Calculated properties

Formula & Symmetry & System & Functional & Remark & Result & experiment \\
\hline
Zr2MoPd & Fm-3m & - & DFT (r2SCAN) & - & density of states N(E) averaged over approximately E$_F$ ± 0.2 eV 0.443 states/eV per atom; polarization-averaged intraband plasma energy 3.612 eV; ρ × λ (directional average) 18.80 10⁻¹⁶ Ω m² & - \\
AuAlBa$_2$ & Amm2 & - & hybrid DFT (HSE06) & - & density of states N(E) averaged over approximately E$_F$ ± 0.2 eV 0.555 states/eV per atom; average electron speed at the Fermi level 3.557 10⁵ m/s & - \\
AgPdZn$_3$ & C2/c & pressurized to 5 GPa & r2SCAN+D3(BJ)+SOC & - & density of states N(E) averaged over approximately E$_F$ ± 0.2 eV 0.259 states/eV per atom & - \\
GeSiC & P3m1 & - & GFN1-xTB (tight binding) & - & density of states N(E) averaged over approximately E$_F$ ± 0.2 eV 0.183 states/eV per atom & - \\
rhombohedral V$_2$O$_3$ & - & under biaxial strain of -3% in the (10-10) plane, other dimensions fixed & vdW-DF-cx & - & density of states N(E) averaged over approximately E$_F$ ± 0.2 eV 0.432 states/eV per atom; electron spin polarization in an energy window around E$_F$ 20.94 %; largest single-site spin moment (m$_{max}$) 0.876 Bohr magnetons & unstrained V2O3 (R-3c): ordered moment 1.2 μB (for V) \\
Pd2Ag3 & C2/m & - & DFT (PBEsol) & - & density of states N(E) averaged over approximately E$_F$ ± 0.2 eV 0.309 states/eV per atom; shear modulus (VRH average) 49.02 GPa; VRH-averaged elastic modulus E 132.6 GPa; VRH Poisson's ratio 0.352; longitudinal wave speed c$_L$ in a polycrystal 4.355 km/s; isotropic aggregate V$_S$ 2.079 km/s & - \\
Ge-I & - & pressurized to 3 GPa & GFN1-xTB (tight binding) & - & density of states N(E) averaged over approximately E$_F$ ± 0.2 eV 0.032 states/eV per atom & - \\
TaSr$_2$O$_4$ & I4/mmm & pressurized to 2 GPa & DFT (r2SCAN) & - & density of states N(E) averaged over approximately E$_F$ ± 0.2 eV 0.352 states/eV per atom & - \\
Rh$_3$Sc$_2$Mg$_2$ & R-3m & - & OFR2 & - & density of states N(E) averaged over approximately E$_F$ ± 0.2 eV 0.438 states/eV per atom & - \\
Ga$_4$PtCu$_3$ & P4/mmm & lattice parameters set to Ir$_3$PtGa$_4$ values & hybrid DFT (HSE06) & - & density of states N(E) averaged over approximately E$_F$ ± 0.2 eV 0.251 states/eV per atom & - \\
Mo$_2$NbZrN$_4$ & Pmm2 & - & TM & - & density of states N(E) averaged over approximately E$_F$ ± 0.2 eV 0.283 states/eV per atom & - \\
GaAuNi$_2$ & P4/mmm & +1.2% (001) biaxial strain & DFT (PBEsol) & - & density of states N(E) averaged over approximately E$_F$ ± 0.2 eV 0.431 states/eV per atom; average electron speed at the Fermi level 2.341 10⁵ m/s; strain energy 1.940 meV/atom; average in-plane normal stress (+ tensile, − compressive) 2.073 GPa & - \\
hexagonal MoP & - & +1.5% (11-20) biaxial strain & HSE03 & - & density of states N(E) averaged over approximately E$_F$ ± 0.2 eV 0.316 states/eV per atom; average electron speed at the Fermi level 7.338 10⁵ m/s; strain energy 10.33 meV/atom; average in-plane normal stress (+ tensile, − compressive) 7.704 GPa & - \\
ZnN & F-43m & - & hybrid DFT (HSE06) & - & density of states N(E) averaged over approximately E$_F$ ± 0.2 eV 0.653 states/eV per atom; average electron speed at the Fermi level 5.392 10⁵ m/s & - \\
Sn$_2$AgNi$_2$Pd & Cmmm & - & HSE12s & - & density of states N(E) averaged over approximately E$_F$ ± 0.2 eV 0.340 states/eV per atom & - \\
Co$_4$MoHf & F-43m & - & hybrid DFT (HSE06) & - & density of states N(E) averaged over approximately E$_F$ ± 0.2 eV 1.101 states/eV per atom & - \\
BaSrZnGa & R3m & - & hybrid DFT (HSE06) & - & density of states N(E) averaged over approximately E$_F$ ± 0.2 eV 0.891 states/eV per atom; average electron speed at the Fermi level 2.682 10⁵ m/s & - \\
Ru$_3$Zr$_5$ & P4/mmm & under uniaxial strain of -2.25% in the [110] direction & r2SCAN+SOC & - & density of states N(E) averaged over approximately E$_F$ ± 0.2 eV 0.641 states/eV per atom; strain energy 4.699 meV/atom; tension-positive uniaxial stress -3.602 GPa & - \\
VW$_3$ & Cmcm & - & AM05 & - & density of states N(E) averaged over approximately E$_F$ ± 0.2 eV 0.396 states/eV per atom & - \\
TiS$_2$ & P6$_3$mc & +0.8% (0001) biaxial strain & LDA (VWN) & - & density of states N(E) averaged over approximately E$_F$ ± 0.2 eV 0.198 states/eV per atom & - \\
HfAuCuIn & F-43m & - & DFT (r2SCAN) & - & density of states N(E) averaged over approximately E$_F$ ± 0.2 eV 0.312 states/eV per atom; average electron speed at the Fermi level 7.617 10⁵ m/s; shear modulus (VRH average) 35.56 GPa; VRH-averaged elastic modulus E 98.45 GPa; C$_{11}$ 161.2 GPa; C$_{12}$ 131.9 GPa & - \\
Rh$_3$Ti & Pm-3m & under uniaxial strain of +1.5% in the [111] direction & DFT (r2SCAN) & - & density of states N(E) averaged over approximately E$_F$ ± 0.2 eV 0.865 states/eV per atom; average electron speed at the Fermi level 4.263 10⁵ m/s; strain energy 4.226 meV/atom; tension-positive uniaxial stress 6.347 GPa & - \\
W$_2$N & P6$_3$/mmc & +4.5% (10-10) biaxial strain & DFT (r2SCAN) & - & density of states N(E) averaged over approximately E$_F$ ± 0.2 eV 0.533 states/eV per atom; average in-plane normal stress (+ tensile, − compressive) 21.78 GPa & - \\
CoCa$_3$O$_6$ & C2/m & - & DFT (PBEsol) & - & density of states N(E) averaged over approximately E$_F$ ± 0.2 eV 0.625 states/eV per atom; electron spin polarization in an energy window around E$_F$ -98.74 %; largest single-site spin moment (m$_{max}$) 1.485 Bohr magnetons & - \\
AgIrSc$_2$ & Fm-3m & lattice parameters set to Sc$_2$IrCu values & LAK & - & density of states N(E) averaged over approximately E$_F$ ± 0.2 eV 0.479 states/eV per atom; average electron speed at the Fermi level 5.303 10⁵ m/s & - \\
luzonite Cu$_3$AsS$_4$ & - & uniaxial [100] strain of +3%, laterally clamped & DFT (PBEsol) & - & density of states N(E) averaged over approximately E$_F$ ± 0.2 eV 0.229 states/eV per atom; strain energy 5.545 meV/atom; tension-positive uniaxial stress 3.226 GPa & - \\
monoclinic WP$_2$ & - & under uniaxial strain of +1.5% in the [100] direction & HSEsol & - & density of states N(E) averaged over approximately E$_F$ ± 0.2 eV 0.166 states/eV per atom; strain energy 4.352 meV/atom; tension-positive uniaxial stress 6.448 GPa & - \\
MnGe & P6/mmm & - & r2SCAN+rVV10 & - & density of states N(E) averaged over approximately E$_F$ ± 0.2 eV 0.322 states/eV per atom; electron spin polarization in an energy window around E$_F$ -30.24 %; largest single-site spin moment (m$_{max}$) 2.455 Bohr magnetons & MnGe (B20 cubic, P213): ordered moment 1.83 μB (for Mn, 10 K, neutron powder diffraction) \\
In$_4$AsP$_3$ & Pm-3m & - & OFR2 & - & density of states N(E) averaged over approximately E$_F$ ± 0.2 eV 0.590 states/eV per atom & - \\
Ir$_2$Na & Fd-3m & lattice parameters set to NaPt$_2$ values & WC & - & density of states N(E) averaged over approximately E$_F$ ± 0.2 eV 1.904 states/eV per atom & - \\
Al$_6$ZnAg$_3$ & P-3m1 & - & WC & doubtful & density of states N(E) averaged over approximately E$_F$ ± 0.2 eV 0.301 states/eV per atom & - \\
Zr2TiN & P63/mmc & - & DFT (LDA) & - & density of states N(E) averaged over approximately E$_F$ ± 0.2 eV 0.999 states/eV per atom & - \\